Computed values

At the LDA+SOC level, half-Heusler TaFeSb (ε_[110] = -3%, uniaxial) (remark: doubtful) shows an effective mass of electrons of 0.33 m₀.
Measurements on unstrained VAu4 (I4/m) find a saturation moment per atom of 0.2 μB (approximate, one of several experimental values). According to DFT (LDA), VAu₄ [I4/m] (under biaxial strain of -1.2% in the (110) plane) has a net spin moment of 0.34 μ_B/atom.
According to revPBE, brannerite CdV₂O₆ (under biaxial strain of +3% in the (010) plane) has an effective mass of electrons of 1.68 m₀.
At the MACE-MPA-0 (machine-learned potential) level, GeTe [P6₃/mmc] (remark: doubtful: it includes the strain energy of another functional's geometry) shows an energy difference ΔE vs. the rock salt (B1) structure of 29.92 meV/atom.
Experiment gives unstrained Ta2O5 (Pmmm) a volume of 12.73 Å³/atom (diffraction). At the SevenNet-0 (machine-learned potential) level, Ta2O5 [Cmmm] (+3% uniaxial strain along [100]) shows a cell volume per atom of 14.3 Å3/atom.
At the DFT-PBE level, ZnSnO₃ [C2/m] shows a lattice parameter a of 13.03 Å, a unit-cell parameter b of 3.270 Å, a cell parameter along the c axis of 6.169 Å, a ρ_calc of 6.051 g/cm3, an average distance from each atom to its closest neighbor of 1.985 Å and a conventional unit-cell parameter β of 104.2 °.
At the DFT (r2SCAN) level, KAlO2 [Fd-3m] (on the lattice of RbAlO2) shows a calculated energy gap of 3.65 eV.
At the DFT-PBEsol level, WC-type VN (remark: doubtful) shows a DOS near E_F (about ±0.2 eV) of 0.152 states/eV per atom.
At the SCAN level, Pb4C3Ge [R3m] (remark: doubtful: it includes the strain energy of another functional's geometry) shows a formation energy of 1.24 eV per atom.
At the DFT (r2SCAN) level, KV₈O₁₃ [P1] shows a calculated k-mesh bandgap (can be wider than the actual bandgap, values under 0.1 eV given as 0) of 0.00 eV.
According to PBEsol+D3(BJ), GeSi₂O₆ [C222] (under biaxial strain of -1.6% in the (010) plane) has a calculated lowest direct band-gap energy E_dir of 4.384 eV.
According to DFT-PBE, TiVO4 [Cmmm] (-3% uniaxial strain along [001], other dimensions held) has a DOS near E_F (about ±0.2 eV) of 0.434 states/eV per atom, a spin polarization near the Fermi level of 95.95 %, a largest atomic spin magnetic moment of 0.743 μB, a strain-induced change in total energy of 14.52 meV/atom and an applied uniaxial stress (σ > 0 for tension) of -15.23 GPa.